First-principles data

At the PET-MAD-S 1.6 (machine-learned potential) level, LaNiLi (P-62m) (-1.2% uniaxial strain along [0001]) shows a cell volume per atom of 20.1 Å3/atom.
At the PBEsol level, ScHfCu2 (P4/mmm) (-0.5% uniaxial strain along [100]) (remark: without LO-TO splitting) shows a top zone-centre optical mode of 220 cm⁻¹.
According to PBE, GeN2OSi (P21) ((001) in-plane biaxial strain of +1.2%) has a computed band gap of 3.39 eV.
According to r2SCAN, yttrium dicarbide (YC2) (P6/mmm) (lattice parameters set to YB2 values) (remark: doubtful) has a Fermi-surface average of v_F of 7.158 10⁵ m/s.
At the PET-OMAD-S+D3(BJ) (machine-learned potential) level, PbSb2Sn (R3m) shows a formation enthalpy of 0.23 eV/atom.
At the PET-OMAD-S (machine-learned potential) level, AlBiLaO6Sc (R3) (sheared by +5.4% between the [11-20] and [1-100] axes) shows a ΔE vs. the undeformed cell of 7.574 meV/atom and a τ of 3.351 GPa.
At the LDA level, NbSSe (P-6m2) (under uniaxial strain of +3% in the [0001] direction) shows a ΔE vs. the undeformed cell of 3.277 meV/atom and a uniaxial stress σ (positive in tension) of 1.572 GPa.
At the LDA level, CGePb2 (P-4m2) (sheared by +1.5% between the [001] and [100] axes) shows a density of electronic states g(E) within roughly 0.2 eV on either side of the Fermi level of 0.305 states/eV per atom, a ΔE vs. the undeformed cell of 0.439 meV/atom and a τ of 0.386 GPa.
According to rev-vdW-DF2, As2Cl2MnMo (Cm) ((001) in-plane biaxial strain of +0.8%) has a cell volume per atom of 19.4 Å3/atom.
At the PBE level, CdHgZn2S4 (P3m1) (-2% biaxial strain in the (0001) plane) (remark: doubtful) shows a mean electronic dielectric constant ε_∞ of 7.279 and a directionally averaged long-wavelength refractive index of 2.698.
At the PBE+U level, CrK2O6Pd3 (R-3m) shows a cell volume per atom of 16.7 Å3/atom.
At the WC level, NbTiSi4 (C2/m) shows a density of electronic states g(E) within roughly 0.4 eV on either side of the Fermi level of 0.388 states/eV per atom.
According to PBE, HfO8Sn2Zr (P422) (remark: doubtful: it includes the strain energy of another functional's geometry) has a formation enthalpy of -2.39 eV/atom.
At the PBE0@PBE level, beta-GaAlO3 (C2/m) (-3% uniaxial strain along [010]) shows a computed band gap of 5.74 eV. When GaAlO3 (alloy, R-3c) is measured, the band gap is 6.45 eV (film, XPS energy-loss onset).
According to GFN1-xTB (tight binding), Ge4Si3Sn (P-4m2) (remark: without LO-TO splitting) has a top zone-centre optical mode of 343 cm⁻¹.
At the PBE level, Ge3O8Si (P2/m) (under uniaxial strain of +1.6% in the [001] direction) shows a ΔE vs. the undeformed cell of 1.266 meV/atom and a uniaxial stress σ (positive in tension) of 3.150 GPa.